Computed values

Compound & Space group & System & lab value & Theory & Remark & Result \\
\hline
Bi$_{4}$FeAl$_{7}$O$_{18}$ & P2 & - & - & PBE+U & - & lattice constant a 7.816 Å; lattice constant b 5.823 Å; lattice constant c 8.300 Å; β of the conventional cell 90.10 ° \\
CaMnSb$_{2}$ & I4/mmm & - & - & GGA-PBE & not the ground state & formation energy -0.40 eV per atom \\
Cu (copper) & Fm$\bar{3}$m & - & bulk modulus 137.3 GPa (fcc, 300 K, resonant ultrasound spectroscopy) & SevenNet-l3i5 (machine-learned potential) & - & bulk modulus 155 GPa \\
ScPb2NbO6 & Amm2 & - & ScPb2NbO6 (alloy, Pm-3m): band gap 3.2 eV (optical absorption edge) & HSE06 & - & computed smallest direct gap 3.855 eV \\
Ga$_{4}$N & Pm$\bar{3}$m & - & - & GGA-PBEsol & - & density of states within about 0.2 eV of the Fermi level 0.482 states/eV per atom \\
Sr2NbTiO6 & P4/mmm & +6.75% shear strain between [110] and [001] & - & GGA-PBE & - & density of states within about 0.2 eV of the Fermi level 0.183 states/eV per atom \\
SnPtS$_{4}$ & P2/m & -1% (100) biaxial strain & - & GW (G0W0@PBE) & - & computed smallest direct gap 2.003 eV \\
ScInN$_{2}$ & P4/mmm & - & - & r²SCAN & - & volume 12.1 Å³ per atom \\
BiSbSe$_{3}$ & - & 2D slab, +2% uniaxial strain along the shortest lattice vector & - & HSE06@PBE & doubtful & ionization energy 6.01 eV \\
Al$_{2}$SiO$_{5}$ & C2/c & - & - & r²SCAN & - & shortest distance from Al to another atom 1.784 Å \\
Mg$_{3}$CdO$_{4}$ & Cm & - & - & LDA & - & hole mass (harmonic mean over directions) 2.122 m_e \\
ZrTa$_{3}$AlC$_{5}$ & R3m & -2.25% strain along the [0001] axis, no transverse cell relaxation & - & LDA & doubtful & energy relative to the unstrained cell 9.528 meV/atom \\
Fe$_{3}$Pt$_{3}$PdNi$_{5}$ & Pm & uniaxial strain ε = +0.5% along [100] & - & r²SCAN & - & density of states within about 0.4 eV of the Fermi level 0.645 states/eV per atom; spin polarisation near the Fermi level -54.06 %; largest spin moment on one atom 3.380 μB \\
inverse spinel magnesium gallate & Imma & - & - & HSE06@PBE & - & computed band gap 4.39 eV \\
NbS$_{2}$ (niobium disulfide) & P$\bar{3}$m1 & in the unit cell of PtS$_{2}$ & - & GGA-PBE & - & density of states within about 0.2 eV of the Fermi level 0.903 states/eV per atom; mean Fermi velocity 3.175 10⁵ m/s \\
GaS (gallium(II) sulfide) & - & 2D slab, strained +1.5% along both in-plane axes & - & GGA-PBE & - & energy relative to the unstrained cell 3.430 meV/atom; mean in-plane stress, positive in tension 1.417 N/m \\
SrLa$_{2}$Ni$_{2}$O$_{7}$ & I4/mmm & - & - & PBE+U & - & largest spin moment on one atom 1.440 μB \\
HfV4Si3 & I4/mcm & - & - & r²SCAN & - & volume 13.9 Å³ per atom \\
CuPt-ordered InGaSb$_{2}$ & R3m & uniaxial strain ε = +2% along [0001] & - & GGA-PBE & - & mean transverse strain -0.391 % \\
SnSiO$_{4}$ & Cmmm & - & - & GW (G0W0@PBE) & - & computed band gap 4.14 eV \\
Mo$_{2}$S$_{3}$Se & - & 2D slab & - & r²SCAN & doubtful & electron affinity 4.09 eV \\
WMoS$_{3}$Se & Cm & -0.75% (100) biaxial strain & - & PBE+D3(BJ) & - & hole mass (harmonic mean over directions) 0.789 m_e; energy relative to the unstrained cell 1.837 meV/atom; mean in-plane stress, positive in tension -2.088 GPa \\
Nb$_{3}$TaCo$_{12}$ & P4/mmm & - & - & PET-OMat-S (machine-learned potential) & - & formation energy -0.17 eV per atom \\
Rb$_{2}$Mg$_{2}$SbBi & P4mm & - & - & GW (G0W0@PBE) & - & computed band gap 0.97 eV \\
rock-salt chromium nitride & - & uniaxial strain ε = -2% along [111] & unstrained CrN (cubic, Fm-3m): density 6.14 g/cm³ (theoretical); unstrained CrN (fcc metal lattice, Fm-3m): a = 4.14 Å (298 K) & GGA-PBE & not the ground state & lattice constant a 4.139 Å; density 6.185 g/cm³; mean distance to the nearest neighbour 2.070 Å; shortest distance from N to its first shell of neighbours 2.070 Å; longest distance from N to its first shell of neighbours 2.070 Å; mean transverse strain 0.548 % \\
L12 Pt$_{3}$Mn & - & - & ordered moment 3.6 μB (for Mn, 77 K, neutron diffraction with magnetization) & TPSS & - & density of states within about 0.2 eV of the Fermi level 0.743 states/eV per atom; mean Fermi velocity 4.222 10⁵ m/s; spin polarisation near the Fermi level 23.78 %; largest spin moment on one atom 3.712 μB \\
Al$_{4}$TeSe$_{2}$S & - & 2D slab & - & GGA-PBEsol & doubtful & ionization energy 5.33 eV \\
TiZr$_{2}$NbSi$_{4}$ & Pmmm & - & - & optB86b-vdW & - & density of states within about 0.2 eV of the Fermi level 0.527 states/eV per atom \\
W$_{2}$MoTe$_{2}$SSe$_{3}$ & - & 2D slab & - & SCAN & doubtful & electron affinity 3.67 eV \\
VNiSi & F-43m & +4.5% biaxial strain in the (111) plane & - & MACE-MPA-0 (machine-learned potential) & - & energy relative to the unstrained cell 44.76 meV/atom; mean in-plane stress, positive in tension 10.88 GPa \\
Th$_{2}$SbN$_{2}$ & I4/mmm & -1% (001) biaxial strain & - & GGA-PBEsol & - & density of states within about 0.2 eV of the Fermi level 0.196 states/eV per atom; energy relative to the unstrained cell 2.630 meV/atom; mean in-plane stress, positive in tension -1.952 GPa \\
PtCu$_{5}$ & C2/m & uniaxial strain ε = +0.5% along [001] & - & PET-OMAD-S (machine-learned potential) & - & volume 12.1 Å³ per atom \\